| Formula | Space group | Method | Remark | Result | lab value |
|---|---|---|---|---|---|
| FeO₂H₂F | C2 | BEEF-vdW | - | largest atomic moment 3.77 μB; magnetisation 0.00 T; lead of parallel spins over the best other order -262 meV per magnetic atom | - |
| potassium hexaiodorhenate | Fm3̄m | r2SCAN+rVV10 | - | largest atomic moment 2.10 μB; magnetisation 0.00 T; lead of parallel spins over the best other order -25.1 meV per magnetic atom | - |
| ZrMnSe₃ | Fddd | DFT-r2SCAN | - | largest atomic moment 4.34 μB; magnetisation 0.00 T; lead of parallel spins over the best other order -38 meV per magnetic atom | - |
| MoNaRb₂F₆ | Fm3̄m | DFT-PBEsol | - | largest atomic moment 1.63 μB; magnetisation 0.00 T; lead of parallel spins over the best other order -1 meV per magnetic atom | - |
| Be₂FeTiGe | I4/mmm | DFT-r2SCAN | - | largest atomic moment 2.64 μB; magnetisation 0.46 T; size of the spin polarisation at Fermi level 21 %; lead of parallel spins over the best other order 1 meV per magnetic atom | - |
| Fe2Co2Al | R-3m | DFT-r2SCAN | - | largest atomic moment 2.84 μB; magnetisation 1.71 T; size of the spin polarisation at Fermi level 24 %; lead of parallel spins over the best other order 178 meV per magnetic atom | - |
| CuLi₃SbO₅ | P1̄ | DFT-PBEsol | - | largest atomic moment 0.59 μB; magnetisation 0.00 T; lead of parallel spins over the best other order -5 meV per magnetic atom | - |
| Ac2MnFeO6 | P-1 | r2SCAN+U | - | largest atomic moment 3.28 μB; magnetisation 0.65 T; lead of parallel spins over the best other order 36 meV per magnetic atom | - |
| VFeO₃F | Cc | r2SCAN+U | - | largest atomic moment 3.89 μB; magnetisation 0.00 T; lead of parallel spins over the best other order -103.4 meV per magnetic atom | - |
| Ni₃Mg₃CuO₈ | P1̄ | DFT-r2SCAN | the magnetic order is undecided | largest atomic moment 1.65 μB; magnetisation 0.24 T; size of the spin polarisation at Fermi level 70 %; lead of parallel spins over the best other order 1 meV per magnetic atom | - |
| MnSr₂SbO₆ | Fm3̄m | DFT-r2SCAN | - | largest atomic moment 3.34 μB; magnetisation 0.38 T; size of the spin polarisation at Fermi level 100 %; lead of parallel spins over the best other order 28 meV per magnetic atom | - |
| Li₈V₉O₄₀As₇ | Pm | r2SCAN+U | the magnetic order is undecided | largest atomic moment 0.71 μB; magnetisation 0.12 T | - |
| Fe₄Ca₂K₂O₉ | P4/mmm | DFT-r2SCAN | - | largest atomic moment 3.58 μB; magnetisation 0.00 T; lead of parallel spins over the best other order -134 meV per magnetic atom | - |
| VMnO₄ | P2₁/m | DFT-PBE | - | largest atomic moment 3.05 μB; magnetisation 0.00 T; lead of parallel spins over the best other order -30 meV per magnetic atom | - |
| Co₂Ni₃Li₂O₈ | P1̄ | DFT-r2SCAN | - | largest atomic moment 2.74 μB; magnetisation 0.00 T; size of the spin polarisation at Fermi level 100 %; lead of parallel spins over the best other order -38 meV per magnetic atom | - |
| Pt₂GdSi₂ | P4/nmm | DFT-r2SCAN | - | largest atomic moment 7.09 μB; magnetisation 0.00 T; size of the spin polarisation at Fermi level 0.0 %; lead of parallel spins over the best other order -2 meV per magnetic atom | - |
| copper(II) chromate | Cmcm | r2SCAN+rVV10 | - | largest atomic moment 0.68 μB; magnetisation 0.00 T; lead of parallel spins over the best other order -6 meV per magnetic atom | - |
| Ag₄Lu₄O₉ | Cm | DFT-r2SCAN | - | largest atomic moment 0.68 μB; magnetisation 0.00 T; lead of parallel spins over the best other order -28.9 meV per magnetic atom | - |
| Fe₂LiKO₄ | Pc | DFT-r2SCAN | - | largest atomic moment 3.49 μB; magnetisation 0.00 T; lead of parallel spins over the best other order -434 meV per magnetic atom | - |
| C15 Pt₂Eu | - | DFT-PBE | - | largest atomic moment 6.73 μB; magnetisation 1.36 T; size of the spin polarisation at Fermi level 38 %; lead of parallel spins over the best other order 13 meV per magnetic atom | ordered moment = 7 μB (single crystal, for Eu, magnetization), net moment = 2.33 μB/atom (by magnetisation measurements, on a single crystal) |
| FeMnLiCl₆ | C2 | r2SCAN+U | - | largest atomic moment 4.41 μB; magnetisation 0.00 T; lead of parallel spins over the best other order -87 meV per magnetic atom | - |
| GdBa₂CsSe₄ | Cmcm | r2SCAN+rVV10 | - | largest atomic moment 7.00 μB; magnetisation 0.00 T; lead of parallel spins over the best other order -1 meV per magnetic atom | - |
| Li₂KS₂ | I4/mmm | DFT-PBE | - | largest atomic moment 0.23 μB; magnetisation 0.00 T; lead of parallel spins over the best other order -10 meV per magnetic atom | - |
| Mn2Fe2GeP | P-6 | DFT-r2SCAN | - | largest atomic moment 3.21 μB; magnetisation 1.49 T; size of the spin polarisation at Fermi level 56 %; lead of parallel spins over the best other order 60 meV per magnetic atom | - |
| Mn₉O₈Cl₂ | P4̄m2 | r2SCAN+U | the magnetic order is undecided | largest atomic moment 4.02 μB; magnetisation 0.20 T; lead of parallel spins over the best other order -164 meV per magnetic atom | - |
| Ni₃Ca₂Li₃N₃ | P6̄2m | DFT-r2SCAN | the magnetic order is undecided | largest atomic moment 0.44 μB; magnetisation 0.11 T; size of the spin polarisation at Fermi level 4 %; lead of parallel spins over the best other order 0.0 meV per magnetic atom | - |
| CeEuAl2O6 | Fm-3m | DFT-PBE | - | largest atomic moment 6.36 μB; magnetisation 0.76 T; size of the spin polarisation at Fermi level 100 %; lead of parallel spins over the best other order 24 meV per magnetic atom | - |
| Eu3SiO | Pm-3m | DFT-r2SCAN | - | largest atomic moment 6.65 μB; magnetisation 2.09 T; size of the spin polarisation at Fermi level 99 %; lead of parallel spins over the best other order 36 meV per magnetic atom | - |
| ZrCr₃S₆ | C2/m | DFT-r2SCAN | - | largest atomic moment 3.38 μB; lead of parallel spins over the best other order -18 meV per magnetic atom | - |
| Ni₅Y₁₂Si₂ | Imm2 | DFT-r2SCAN | - | largest atomic moment 0.12 μB; magnetisation 0.02 T; size of the spin polarisation at Fermi level 0.0 %; lead of parallel spins over the best other order 4.3 meV per magnetic atom | - |
| Eu2Pd6P3 | P-62m | r2SCAN+rVV10 | the magnetic order is undecided | largest atomic moment 6.65 μB; magnetisation 0.82 T; size of the spin polarisation at Fermi level 47 %; lead of parallel spins over the best other order 0.0 meV per magnetic atom | - |
| V₄NaO₁₀ | P2₁/c | r2SCAN+U | the magnetic order is undecided | largest atomic moment 0.72 μB; magnetisation 0.07 T | - |